We ran LDA on a sheet of YBr3 (R-3) (3 layers) and found that its ionization energy is 7.52 eV.
When neutral Ag<sub>Au</sub> (site 2 of 2) in Au<sub>2</sub>Ag (Pnma) (24-atom host supercell) is calculated with PBEsol, the density of states within about 0.4 eV of the Fermi level is 0.262 states/eV per atom.
When ScMn2Al5 (I4/mmm) is calculated with r²SCAN, the lattice constant a is 3.984 Å, the lattice constant c is 15.61 Å, the density is 3.884 g/cm³, the mean distance to the nearest neighbour is 2.642 Å and the shortest distance between two atoms is 2.583 Å.
We ran r²SCAN+SOC on neutral V<sub>Cu</sub> (next to 2 Ag, 8 Cu and 2 Ir) in IrAgCu<sub>6</sub> (P4/mmm) (32-atom host supercell) and found that its density of states within about 0.4 eV of the Fermi level is 0.571 states/eV per atom.
We ran HISS on CaCuZnAl (R3m) and found that its density of states within about 0.4 eV of the Fermi level is 0.319 states/eV per atom.
We ran HSE06 on As<sub>S</sub> (10-fold site) in Sr<sub>2</sub>Sb<sub>2</sub>O<sub>2</sub>S<sub>3</sub> (C2/m) (on 1 of 9 sublattice sites) and found that its calculated widest gap near the Fermi level is 1.540 eV and its calculated gap between filled and empty levels is 0.000 eV. When undoped Sr2Sb2O2S3 (P21/c) is measured, the band gap is 2.44 eV (powder, diffuse reflectance).
When a (001) film of RuIr3Co (about 10 Å thick (on the ordered crystal's own axes), with Rh for the outermost Ir) is calculated with PBEsol, the work function is 5.11 eV.
We ran HISS on W<sub>2</sub>S<sub>3</sub>Te (Cm) and found that its calculated smallest direct gap is 1.955 eV and its hole mass (harmonic mean over directions) is 0.724 m_e.